DFT results

Measurements on PtS2 (P-3m1) find a highest zone-centre phonon of 343 cm⁻¹ (film, Raman). Within GFN1-xTB (tight binding), PtS2 (space group No. 164) (remark: without LO-TO splitting) is found to have an ω_max(Γ) of 261 1/cm.
CsCl-type LiAg (uniaxial [110] strain of +2%) was studied in vdW-DF-C09 (remark: without LO-TO splitting), where its ω_max(Γ) equals 382 1/cm.
Experimentally, unstrained InSb (zinc blende, F-43m) has a highest zone-centre phonon of 180 cm⁻¹ (Raman spectroscopy). InSb (under biaxial strain of +3% in the (001) plane, other dimensions fixed) was studied in PBE (remark: without LO-TO splitting), where its ω_max(Γ) equals 153 1/cm.
GaAlAsSb (space group Pmm2) (on the lattice of GaAlPSb) was studied in MACE-MPA-0 (machine-learned potential) (remark: without LO-TO splitting), where its ω_max(Γ) equals 347 1/cm.
GeSi2C2Sn (space group No. 156) was studied in SevenNet-0 (machine-learned potential) (remark: without LO-TO splitting), where its ω_max(Γ) equals 829 1/cm.
Within MACE-MPA-0 (machine-learned potential), Heusler MnCo2Si (space group Fm-3m) (remark: without LO-TO splitting) is found to have an ω_max(Γ) of 315 1/cm.
Experimentally, unstrained SiC (3C (zinc blende), F-43m) has a highest zone-centre phonon of 797.5 cm⁻¹ (292 K, FTIR reflectance). 4H-SiC (space group P63mc) (-4.5% biaxial strain in the (0001) plane, other dimensions held) was studied in PBEsol (remark: without LO-TO splitting), where its ω_max(Γ) equals 978 1/cm.
Within r2SCAN, BaAlSi (space group No. 187) (under biaxial strain of -1.5% in the (0001) plane, other dimensions fixed) (remark: without LO-TO splitting) is found to have an ω_max(Γ) of 444 1/cm.
BaSr2O3 (space group No. 164) (ε = -3% along [0001], all other strain components zero) was studied in PBEsol (remark: without LO-TO splitting), where its ω_max(Γ) equals 433 1/cm.
Within revPBE+D3(BJ)+U, LaAuO2 (space group No. 166) (remark: without LO-TO splitting) is found to have an ω_max(Γ) of 622 1/cm.
RuSi2 (space group No. 225) (using the CoSi2 cell parameters) was studied in optB88-vdW (remark: without LO-TO splitting), where its ω_max(Γ) equals 369 1/cm.
Within PET-OMat-S+D3(BJ) (machine-learned potential), BiSb3S6 (space group No. 160) (remark: without LO-TO splitting) is found to have an ω_max(Γ) of 292 1/cm.
Th2BiN2 (space group I4/mmm) (at 1 GPa) was studied in r2SCAN (remark: without LO-TO splitting), where its ω_max(Γ) equals 552 1/cm.
Within PBEsol, aktashite (Cu6Hg3As4S12) (uniaxial [0001] strain of +1.5%) (remark: without LO-TO splitting) is found to have an ω_max(Γ) of 366 1/cm.
InAgO (space group P4/mmm) was studied in LDA (remark: without LO-TO splitting), where its ω_max(Γ) equals 358 1/cm.
KLaSn2O6 (space group No. 123) was studied in MACE-MPA-0 (machine-learned potential) (remark: without LO-TO splitting), where its ω_max(Γ) equals 705 1/cm.
LiSrP (space group No. 189) was studied in PBEsol (remark: without LO-TO splitting), where its ω_max(Γ) equals 341 1/cm.
SrAl2HfO6 (space group No. 123) was studied in MACE-MPA-0 (machine-learned potential) (remark: without LO-TO splitting), where its ω_max(Γ) equals 827 1/cm.
In the lab, unstrained InP (zinc blende (B3), F-43m) shows a highest zone-centre phonon of 306.9 cm⁻¹ (confocal micro-Raman). zinc-blende InP (space group F-43m) (+1% biaxial strain in the (001) plane) was studied in PBEsol+D3(BJ) (remark: without LO-TO splitting), where its ω_max(Γ) equals 308 1/cm.
Within MACE-MPA-0 (machine-learned potential), ZrSi2C2Sn (space group Imm2) (remark: without LO-TO splitting) is found to have an ω_max(Γ) of 661 1/cm.
Within SevenNet-0+D3(BJ) (machine-learned potential), Au2S (space group No. 224) (at 3 gigapascals) (remark: without LO-TO splitting) is found to have an ω_max(Γ) of 415 1/cm.
Within LDA, In2PSb (space group P3m1) (+0.5% uniaxial strain along [0001]) (remark: without LO-TO splitting) is found to have an ω_max(Γ) of 300 1/cm.
Within PET-MAD-S 1.6 (machine-learned potential), HfTiNi2Sn2 (space group No. 31) (+1.5% equibiaxial strain in (100)) (remark: without LO-TO splitting) is found to have an ω_max(Γ) of 249 1/cm.
In the lab, unstrained Mg (hcp, P63/mmc) shows a highest zone-centre phonon of 7.23 THz, or 241 cm⁻¹ (290 K, Γ3+ mode, from force-constant fit to measured phonon data). Within PBE, hcp Mg (space group P63/mmc) (-1.2% biaxial strain in the (11-20) plane) (remark: without LO-TO splitting) is found to have an ω_max(Γ) of 245 1/cm.